1. YInTiO5 (Pnma): HSE06 calculated minimum vertical gap between the valence and conduction bands 4.61 eV, calculated band-gap energy (incl. SOC) 4.24 eV, ρ 5.36 g/cc, formation energy with respect to competing phases 56 meV/atom
2. layered lithium niobite: HSE06 calculated minimum vertical gap between the valence and conduction bands 2.44 eV, ρ 5.81 g/cc, formation energy with respect to competing phases -118 meV/atom
3. GaAsSe (R-3m): HSE06 calculated minimum vertical gap between the valence and conduction bands 1.28 eV, calculated band-gap energy (incl. SOC) 1.25 eV
4. magnesium tin nitride (Pna21): HSE06 calculated minimum vertical gap between the valence and conduction bands 2.30 eV, calculated band-gap energy (incl. SOC) 2.30 eV [measured: MgSnN2 (alloy, Fm-3m): band gap = 2.3 eV]
5. Ca7PtGa16Se16S16 (P2): r2SCANh calculated minimum vertical gap between the valence and conduction bands 3.02 eV, ρ 4.19 g/cc, formation energy with respect to competing phases 40 meV/atom
6. RbAl7O2N6 (Pnma): HSE06 calculated minimum vertical gap between the valence and conduction bands 4.81 eV
7. Sr8Ca7CrO16 (P-1): r2SCAN0 calculated minimum vertical gap between the valence and conduction bands 4.22 eV, ρ 4.42 g/cc, formation energy with respect to competing phases 86 meV/atom
8. RbKBa4O5 (P2/m): HSE06 calculated minimum vertical gap between the valence and conduction bands 2.62 eV, calculated band-gap energy (incl. SOC) 2.58 eV
9. wurtzite beryllium telluride: HSE06 calculated minimum vertical gap between the valence and conduction bands 3.53 eV [measured: BeTe (zinc blende, F-43m): smallest direct gap = 4.1 eV (300 K, optical reflection)]
10. Li2CuAlSiS5 (P1): HSE06 calculated minimum vertical gap between the valence and conduction bands 2.22 eV, ρ 2.56 g/cc, formation energy with respect to competing phases 33 meV/atom
11. Tl2BaCdBr2F4 (P4/nmm): HSE06 calculated minimum vertical gap between the valence and conduction bands 3.66 eV
12. BeCN2 (Pmma): HSE06 calculated minimum vertical gap between the valence and conduction bands 4.10 eV
13. HgZn3S4 (Pmn21): HSE06 calculated minimum vertical gap between the valence and conduction bands 2.41 eV, calculated band-gap energy (incl. SOC) 2.41 eV
14. diantimony trioxide (Pnma): HSE06+D3 calculated minimum vertical gap between the valence and conduction bands 3.95 eV, calculated band-gap energy (incl. SOC) 3.82 eV, ρ 5.83 g/cc, formation energy with respect to competing phases 21 meV/atom [measured: Sb2O3 (Pccn): optical gap = 3.32 eV (taking the transition as direct, at an unstated temperature, by diffuse reflectance, on a powder); Sb2O3 (senarmontite, Fd-3m): band gap = 4.2 eV; Sb2O3 (valentinite, Pccn): density = 5.7 g/cm³]
15. Al2Hf2O7 (Fd-3m): HSE06 calculated minimum vertical gap between the valence and conduction bands 4.78 eV, calculated band-gap energy (incl. SOC) 4.71 eV
16. PtTiS4 (P2/m): HSE06 calculated minimum vertical gap between the valence and conduction bands 1.29 eV, calculated band-gap energy (incl. SOC) 1.23 eV
17. Ti3Te2O12 (P-31c): HSE06 calculated minimum vertical gap between the valence and conduction bands 3.70 eV, calculated band-gap energy (incl. SOC) 3.70 eV
18. Nb8O7N9 (P1): r2SCAN calculated minimum vertical gap between the valence and conduction bands 0.57 eV
19. SmAgTe2 (P-421m): HSE06 (remark: 4f levels left out) calculated minimum vertical gap between the valence and conduction bands 1.47 eV, calculated band-gap energy (incl. SOC) 1.37 eV
20. Mg2InAsTe2 (P63mc): HSE06 calculated minimum vertical gap between the valence and conduction bands 1.99 eV, calculated band-gap energy (incl. SOC) 1.79 eV
21. Sn6SiO8 (F-43m): r2SCAN calculated minimum vertical gap between the valence and conduction bands 2.08 eV
22. Sb2Te2S (R-3m): HSE06+D3 calculated minimum vertical gap between the valence and conduction bands 0.14 eV, calculated band-gap energy (incl. SOC) 0.26 eV, ρ 6.40 g/cc, formation energy with respect to competing phases 3 meV/atom
23. Sr3SnSe4 (I-43m): HSE06 calculated minimum vertical gap between the valence and conduction bands 2.86 eV, calculated band-gap energy (incl. SOC) 2.64 eV
24. LiPrSiO4 (I-4): HSE06 (remark: 4f levels left out) calculated minimum vertical gap between the valence and conduction bands 6.58 eV
25. NiAu2F12 (R-3): HSE06 calculated minimum vertical gap between the valence and conduction bands 3.59 eV
26. ScIn2(BO3)3 (P-3c1): HSE06 calculated minimum vertical gap between the valence and conduction bands 5.79 eV, calculated band-gap energy (incl. SOC) 5.40 eV, ρ 4.84 g/cc, formation energy with respect to competing phases -1 meV/atom
27. cadmium hafnate (R-3): HSE06+D3 calculated minimum vertical gap between the valence and conduction bands 4.87 eV, calculated band-gap energy (incl. SOC) 4.68 eV, ρ 8.74 g/cc, formation energy with respect to competing phases 33 meV/atom
28. Ba3Ge2Te6 (R-3c): HSE06 calculated minimum vertical gap between the valence and conduction bands 2.07 eV, calculated band-gap energy (incl. SOC) 1.80 eV, ρ 4.94 g/cc, formation energy with respect to competing phases 18 meV/atom
29. W2Mo7Se4S62 (C2): HSE06+D3 calculated minimum vertical gap between the valence and conduction bands 2.37 eV, calculated band-gap energy (incl. SOC) 2.28 eV, ρ 3.08 g/cc, formation energy with respect to competing phases 43 meV/atom
30. MgIn2N2 (R-3m): HSE06 calculated minimum vertical gap between the valence and conduction bands 1.13 eV, calculated band-gap energy (incl. SOC) 1.06 eV
31. Ca2ZrO4 (Pbca): r2SCAN calculated minimum vertical gap between the valence and conduction bands 4.58 eV
32. (CS2)(S12) (R-3m): HSE06 calculated minimum vertical gap between the valence and conduction bands 3.50 eV